Calculated properties

NbMo₃S₈ (niobium molybdenum sulfide) (space group #25) by r²SCAN+D3(BJ) → maximum distance from S to its first-shell neighbors 2.449 Å
Rb2MnF6 (space group Fm-3m) by r2SCAN meta-GGA → volume 17 Å³/atom [measured: volume = 16.64 Å³/atom (diffraction)]
Na₅LiF₆ (sodium lithium fluoride) (space group #12) by HSE06@PBE → calculated E_g^dir 8.486 eV
SrAl₂HfO₆ (strontium aluminum hafnium oxide) (space group #44), +0.8% equibiaxial strain in (001) by MACE-MPA-0 (machine-learned potential) → E(ε) − E(0) 1.283 meV per atom, average in-plane stress (tensile positive) 2.390 GPa
LiVO₂ (lithium vanadium oxide) (space group #141), +2.4% uniaxial strain parallel to [110] by DFT (PBE) → volume 9 Å³/atom
ordered Ga₀.₁₂₅Al₀.₈₇₅As (space group #115), +3% biaxial strain parallel to (001), zero out-of-plane strain by HSE06 hybrid DFT → calculated E_g^dir 1.992 eV
Ba₂SrHf₃O₉ (barium strontium hafnium oxide) (space group #164) by SevenNet-l3i5 (machine-learned potential) (remark: without LO-TO splitting) → highest optical phonon frequency at Γ 790 cm⁻¹
Fe₂CoNi intermetallic (space group #123) by DFT (PBEsol) → density 8.868 g cm⁻³, mean nearest-neighbour (NN) spacing 2.471 Å, a 2.474 Å, c-axis lattice parameter 7.015 Å, average Ni-site bond length (12 nearest neighbors) 2.481 Å
SnGe (space group Fmmm), +2.25% shear strain between [010] and [100] by RPBE → DOS within ~0.2 eV of E_F 0.403 states/eV per atom
Ba₃ZrTi₂O₉ (barium zirconium titanium oxide) (space group #99), +2.25% biaxial strain parallel to (001), zero out-of-plane strain by PET-OMAD-S (machine-learned potential) → E(ε) − E(0) 15.21 meV per atom, average in-plane stress (tensile positive) 7.682 GPa
Eu₂Sb₅Si₃Zr₂ (space group #115) by PBE+U → magnetic moment per atom 1.2 μB/atom
MoReS2Se2 (space group P3m1) by r2SCAN meta-GGA (remark: doubtful: it includes the strain energy of another functional's geometry) → formation energy -0.5 eV/atom